{"formula": "low cristobalite (silica)", "case": "(001)-oriented surface, d_slab = 7.1 Å", "experimental value": "bulk SiO2 (P42/mnm): optical gap = 8.75 eV (single crystal, 290 K, optical absorption threshold)", "xc": "GGA-PBEsol", "theoretical lowest direct band-gap energy E_dir [eV]": 3.506}
{"formula": "ordered MgSe0.25Te0.75", "sg": "Cm", "case": "(010)-oriented surface, d_slab = 4.5 Å", "xc": "GGA-PBE", "theoretical lowest direct band-gap energy E_dir [eV]": 2.943}
{"formula": "Be2CdZnTe3Se", "sg": "Cm", "xc": "HSE06@PBE", "theoretical lowest direct band-gap energy E_dir [eV]": 2.438}
{"formula": "akimotoite (MgSiO3)", "sg": "R-3", "experimental value": "MgSiO3 (enstatite, Pbca): band gap = 8.8 eV (300 K, normal-incidence specular reflectance)", "xc": "HSE06@PBE", "theoretical lowest direct band-gap energy E_dir [eV]": 7.775}
{"formula": "silicon", "sg": "Ia-3", "case": "(110)-oriented surface, 14.1 Å layer with hydrogen surface passivation", "experimental value": "bulk Si (Ia-3): band gap = 0.03 eV (far-infrared transmission)", "xc": "r²SCAN+rVV10", "remark": "doubtful: the gap is so narrow that the bands may be crossed or inverted", "theoretical lowest direct band-gap energy E_dir [eV]": 0.066}
{"formula": "beta-Zr2N2S", "case": "(11-20)-oriented surface, d_slab = 7.1 Å", "xc": "HSE06@PBE", "theoretical lowest direct band-gap energy E_dir [eV]": 2.688}
{"formula": "MgCd3S2Se2", "sg": "Cm", "case": "(010)-oriented surface, d_slab = 8.4 Å", "xc": "GGA-PBEsol", "theoretical lowest direct band-gap energy E_dir [eV]": 1.840}
{"formula": "Li3Bi", "sg": "P63/mmc", "case": "(10-11) surface, 11.2 Å film", "xc": "GLLB-SC", "theoretical lowest direct band-gap energy E_dir [eV]": 1.556}
{"formula": "chalcopyrite zinc germanium phosphide", "sg": "I-42d", "experimental value": "smallest direct gap = 2.34 eV (chalcopyrite, 298 K, at Gamma)", "xc": "HSE06@PBE", "theoretical lowest direct band-gap energy E_dir [eV]": 1.997}
{"formula": "germanium telluride", "sg": "Ibam", "xc": "rev-vdW-DF2", "remark": "doubtful: the gap is so narrow that the bands may be crossed or inverted", "theoretical lowest direct band-gap energy E_dir [eV]": 0.167}
{"formula": "W2SeTe3", "sg": "Pm", "case": "sheet, 1 layer", "xc": "PBE+D3(BJ)", "remark": "doubtful: the gap is so narrow that the bands may be crossed or inverted", "theoretical lowest direct band-gap energy E_dir [eV]": 0.134}
{"formula": "Zn5SSe3Te", "sg": "Imm2", "xc": "GGA-PBEsol", "theoretical lowest direct band-gap energy E_dir [eV]": 1.013}
{"formula": "La4Y2O9", "sg": "C2/m", "case": "(001)-oriented surface, d_slab = 8.8 Å", "xc": "r²SCAN", "theoretical lowest direct band-gap energy E_dir [eV]": 3.988}
{"formula": "palladium diphosphide", "sg": "C2/c", "xc": "r²SCAN", "theoretical lowest direct band-gap energy E_dir [eV]": 0.856}
{"formula": "ordered ZnSe0.5Te0.5", "sg": "P3m1", "case": "(11-20)-oriented surface, d_slab = 4.2 Å", "experimental value": "bulk ZnSe0.5Te0.5 (alloy, F-43m): band gap = 2.3 eV", "xc": "HSE06@PBE", "theoretical lowest direct band-gap energy E_dir [eV]": 3.597}
{"formula": "ordered In0.5Ga0.5P", "sg": "P3m1", "case": "(11-20)-oriented surface, d_slab = 4.0 Å", "experimental value": "bulk In0.5Ga0.5P (alloy, F-43m): band gap = 1.9 eV (298 K, direct, random alloy (disordered Ga/In))", "xc": "HSE06@PBE", "theoretical lowest direct band-gap energy E_dir [eV]": 2.684}
{"formula": "ordered Mg0.5Zn0.5O", "sg": "R3m", "experimental value": "Mg0.5Zn0.5O (alloy, P63mc): band gap = 4.5 eV (film)", "xc": "GGA-PBE", "theoretical lowest direct band-gap energy E_dir [eV]": 1.637}
{"formula": "wurtzite HgSe", "sg": "P63mc", "case": "(11-20) surface, 8.7 Å film", "experimental value": "bulk HgSe (F-43m): band gap = 0.0 eV (zero-gap material)", "xc": "GGA-PBEsol", "theoretical lowest direct band-gap energy E_dir [eV]": 0.751}
{"formula": "cesium chloride", "sg": "Pm-3m", "case": "(110)-oriented surface, d_slab = 8.4 Å", "experimental value": "bulk CsCl (CsCl type, Pm-3m): band gap = 8.3 eV (mostly low-temperature values)", "xc": "HSE06@PBE", "theoretical lowest direct band-gap energy E_dir [eV]": 5.631}
{"formula": "β-GaAlO3", "sg": "C2/m", "experimental value": "GaAlO3 (alloy, R-3c): band gap = 6.45 eV (film, XPS energy-loss onset)", "xc": "WC", "theoretical lowest direct band-gap energy E_dir [eV]": 2.890}
{"formula": "O2-LiCoO2", "sg": "P63mc", "xc": "PBE+U", "theoretical lowest direct band-gap energy E_dir [eV]": 2.238}
{"formula": "orthorhombic bismuth trifluoride", "case": "(001)-oriented surface, d_slab = 7.6 Å", "xc": "GGA-PBE", "theoretical lowest direct band-gap energy E_dir [eV]": 4.434}
{"formula": "β-silicon nitride", "case": "(0001)-oriented surface, d_slab = 4.4 Å", "experimental value": "bulk Si3N4 (γ, spinel, Fd-3m): band gap = 5.05 eV (direct)", "xc": "GGA-PBEsol", "theoretical lowest direct band-gap energy E_dir [eV]": 1.345}
{"formula": "GaAl4P4As", "sg": "R3m", "case": "(11-20) surface, 7.8 Å film", "xc": "HSE", "theoretical lowest direct band-gap energy E_dir [eV]": 2.273}